Calculated properties

Formula & Symmetry & Case & Functional & Remark & Result & experimental value \\
\hline
Ti$_5$Ge$_3$ & P$\bar{3}$1m, No. 162 & tin-for-germanium substitution, 1 out of 18 & PBEsol & - & substitution energy 1.18 eV & - \\
Sc$_2$Y$_3$ & R$\bar{3}$m, No. 166 & (11$\bar{2}$0)-oriented surface, t$_{film}$ = 5.1 Å & r²SCAN+SOC & doubtful: it includes the strain energy of another functional's geometry & surface energy 1.17 J/m² & - \\
ThSe$_2$Cl$_2$ & C2/m, No. 12 & - & r²SCAN+D3(BJ) & - & energy of formation -1.90 eV per atom & - \\
CoRuHfSc & F$\bar{4}$3m, No. 216 & iridium-for-cobalt substitution, 1 out of 8 & LDA (VWN) & doubtful & net spin moment of the cell 0.001 μB & - \\
RbCo2Se2 & I4/mmm & - & HSE06 & - & density of states within about 0.4 eV of the Fermi level 0.151 states/eV per atom; spin polarisation near the Fermi level -99.95 %; largest spin moment on one atom 2.358 μB & ordered moment 0.59 μB (single crystal, for Co, SQUID-VSM magnetisation) \\
NbV2Ga2 & P4/mbm & neutral V-on-Nb antisite, 30-atom cell, from the pure elements & SOGGA11 & doubtful: it includes the strain energy of another functional's geometry & defect formation energy 0.04 eV & - \\
Ga$_7$Te$_{10}$ & R32, No. 155 & copper-for-tellurium substitution (site 1 of 5), 1 out of 20 & PBEsol & - & substitution energy 2.35 eV & - \\
VZr$_2$Se$_6$ & R$\bar{3}$, No. 148 & isolated sheet, 1L nanosheet & HISS & - & net moment 0.11 μB per atom & - \\
ReTl$_2$Br$_6$ & C2/m, No. 12 & isolated sheet, 2-layer slab & rVV10 & not the ground state & mean electron mass 0.86 electron masses & - \\
Ga$_4$In$_2$P$_5$As & P3m1, No. 156 & silicon-for-gallium substitution (site 2 of 4), 1 out of 16 & r2SCAN & - & calculated gap between filled and empty levels 0.000 eV & - \\
Cu$_2$TeSe$_3$ & Cc, No. 9 & (010)-oriented surface, t$_{film}$ = 17.1 Å & TM & doubtful: it includes the strain energy of another functional's geometry & surface energy 0.31 J/m² & - \\
Ga$_6$ZrMg & P4/mmm, No. 123 & mercury-for-gallium substitution (site 2 of 2), 1 out of 24 & PET-OMat-S (machine-learned potential) & - & substitution energy 0.37 eV & - \\
Mg2C3 & Pnnm & (001) surface, 9.3 Å film & LDA & doubtful: it includes the strain energy of another functional's geometry & surface energy 1.16 J/m² & - \\
CdKCs$_2$F$_6$ & C2/m, No. 12 & - & vdW-DF3-opt2 & - & density of states within about 0.4 eV of the Fermi level 0.571 states/eV per atom & - \\
Zn$_4$Mg$_2$S$_5$Se & Cm, No. 8 & neutral magnesium vacancy defect (site 1 of 2), supercell of 36 atoms & r2SCAN & doubtful: the moment doesn't fit the electron count, so bands are partly filled on this k-mesh & net spin moment of the cell 1.161 μB; largest spin moment on one atom 0.201 μB & - \\
SnRuCa & P4/nmm, No. 129 & (100)-oriented surface, t$_{film}$ = 6.8 Å & r2SCAN & - & work function 3.59 eV & - \\
Pt$_7$CaBa$_2$B$_2$ & C2/m, No. 12 & neutral platinum interstitial, 36-atom supercell, referenced to the pure elements & HSE06 & doubtful: it includes the strain energy of another functional's geometry & defect formation energy 3.77 eV & - \\
Ru$_5$W & P$\bar{6}$2m, No. 189 & (10$\bar{1}$0)-oriented surface, t$_{film}$ = 8.2 Å & r2SCAN & - & calculated band gap 0.00 eV & - \\
VTiC & I$\bar{4}$2d, No. 122 & (110)-oriented surface, t$_{film}$ = 7.3 Å & v2-sregTM & doubtful: the cells may be in different spin or electronic states, so their differences needn't come from the stated change & density of states within about 0.2 eV of the Fermi level 0.768 states/eV per atom & - \\
UPt3 & P63/mmc & (0001) surface, 9.9 Å film & r2SCAN & doubtful: the cell isn't fully relaxed & work function 4.41 eV & - \\
Cd4ZnS5 & Imm2 & (010) surface, 10.2 Å film & PBEsol & - & electron affinity 4.30 eV & - \\
CsRb3Gd4Se8 & R-3m & - & PET-OMat-S (machine-learned potential) & - & volume 32.5 Å³ per atom & - \\
AgAuSc & P4/nmm, No. 129 & (100)-oriented surface, t$_{film}$ = 3.5 Å & PBEsol & - & work function 4.17 eV & - \\
IrLaCa$_2$ & Pnma, No. 62 & - & r²SCAN-L & - & calculated band gap 0.00 eV & - \\